DFT results

1. NiSnPF (P4/mmm, tetragonal): LDA net magnetic moment 0.18 μB per atom
2. FeIrLi2O4 (R-3m, rhombohedral), 6 GPa: PBE (remark: doubtful: the run may have ended in a false, metastable or unconverged electronic or spin state) volume 9.0 Å³ per atom
3. Ga2O3 (Pbcn): PBEsol volume 9.5 Å³ per atom [observed: Ga2O3 (C2/m): volume 10.44 Å³/atom (273 K, diffraction)]
4. ordered KTa0.5Nb0.5O3 (P4/mmm, tetragonal), under biaxial strain of -0.5% in the (110) plane: PBEsol strain normal to the (110) plane 0.338 %
5. CoFeO2 (P3m1, trigonal), -1.5% [0001] uniaxial strain: vdW-DF-C09 net magnetic moment 1.67 μB per atom
6. MoTiHf2Si4 (Pm, monoclinic), +2% equibiaxial strain in (001), other strain components zero: PBE density of states within about 0.2 eV of the Fermi level 0.609 states/eV per atom, energy relative to the unstrained cell 14.04 meV/atom, mean in-plane stress, positive in tension 6.870 GPa
7. AlAgK2Cl6 (Fm-3m, cubic): PBE lattice constant a 10.15 Å, density 2.706 g/cm³, mean distance to the nearest neighbour 2.636 Å, shortest distance from Ag to its first shell of neighbours 2.723 Å, longest distance from Ag to its first shell of neighbours 2.723 Å
8. BiLiS2 (P3m1, trigonal), 6 GPa: LDA calculated smallest direct gap 0.805 eV
9. LiAlSn2O6 (Pmm2): LAK hole mass (harmonic mean over directions) 2.321 m_e
10. NaCl-type sodium iodide: RPBE volume 37.3 Å³ per atom [observed: volume 33.90 Å³/atom (diffraction)]
11. hcp copper: ADP (force field) (remark: without LO-TO splitting) highest zone-center phonon frequency 263 cm⁻¹
12. LiAlBr4 (P-4m2): PBE+D3(BJ) (remark: doubtful) mean electronic relative permittivity 5.605, long-wavelength refractive index (mean over directions) 2.368
13. Pd2Pt (I4/mmm, tetragonal): LAK density of states within about 0.2 eV of the Fermi level 1.920 states/eV per atom
14. BiSbSe3 (Immm): PBEsol volume 26.0 Å³ per atom
15. YZn3PAs2 (P-6m2), +1.5% biaxial strain in the (11-20) plane: PET-OMAD-S (machine-learned potential) energy relative to the unstrained cell 3.628 meV/atom, mean in-plane stress, positive in tension 1.510 GPa
16. ordered Cd0.2Mg0.8S (R3m, rhombohedral): PBE0 calculated band gap 4.06 eV